[DFT-PBEsol] RbPuCO5 in P63/mmc, #194: net magnetic moment μ = 0.4 Bohr magnetons per atom
[MS-B86bl] niobium oxide Nb17O47 in P2/m, #10 (remark: doubtful: it includes the strain energy of another functional's geometry): enthalpy of formation = -2.2 eV per atom
[DFT-HSE06] MnPtO4 in C2/m: max. atomic spin moment ms = 3.114 μ_B
[DFT-r2SCAN] potassium magnesium arsenide KMg4As3 in P4/mmm, #123: calculated E_gap = 1.4 eV
[PET-OMat-S (machine-learned potential)] indium bismuth sulfide InBiS2 in C2/m, #12: volume per atom = 28 Å^3/atom
[DFT-r2SCAN] YTaN2O in Pmc21, #26, at 10 GPa: calculated E_gap = 2.4 eV [observed: YTaN2O (alloy, Pnma) at ambient pressure: band gap 2.1 eV (diffuse reflectance)]
[optB86b-vdW] ordered TiBr2.5Cl0.5 in Amm2, #38 (remark: doubtful: the gap is so narrow that the bands may be crossed or inverted): calculated E_gap = 0.1 eV
[DFT-r2SCAN] lanthanum iron gallium sulfide La3FeGaS7 in P63, #173, spins alternating (0001) planes: net magnetic moment μ = 0.0 Bohr magnetons per atom
[DFT-HSE06] Ti6O in P-31m, -3.6% biaxial strain in the (11-20) plane, other dimensions held: average DOS within approximately ±0.2 eV of the Fermi level = 0.421 states/eV per atom, E_strain = 47.86 meV atom⁻¹, mean in-plane normal stress in the tension-positive convention = -15.29 GPa
[DFT-PBEsol] Tl3ClBr2 in P-3m1, #164: G_VRH = 7.38 GPa, Young's modulus (Voigt–Reuss–Hill average) = 19.90 GPa, c11 = 31.79 GPa, c12 = 13.98 GPa, c13 = 19.60 GPa
[HSE03] cadmium chromium telluride CdCr2Te4 in Fd-3m, #227: max. atomic spin moment ms = 3.278 μ_B
[DFT-PBEsol] sodium yttrium lanthanum telluride Na2YLaTe4 in P2/m, #10: direction-averaged hole mass mh (harmonic mean) = 0.396 m_e, G_VRH = 17.56 GPa, Young's modulus (Voigt–Reuss–Hill average) = 44.20 GPa, Poisson's ratio (Voigt–Reuss–Hill average) = 0.259, polycrystalline longitudinal sound velocity = 3.260 km/s
[DFT-r2SCAN] gold tin bismuth antimonide Au4Sn2BiSb in I-4m2, #119: average DOS within approximately ±0.2 eV of the Fermi level = 0.401 states/eV per atom
[DFT (LDA)] wurtzite InSb in P63mc, -1.2% uniaxial strain along [0001]: volume per atom = 33 Å^3/atom [observed: unstrained InSb (F-43m): volume 34.12 Å³/atom (diffraction)]
[LAK] ZrSiTe, free-standing 2D crystal, +3% uniaxial strain along a shortest lattice vector (remark: doubtful): E_vac − EF = 4.8 eV
[DFT-r2SCAN] copper telluride Cu2Te3 in R-3m, #166 (remark: doubtful: it includes the strain energy of another functional's geometry): enthalpy of formation = 0.0 eV per atom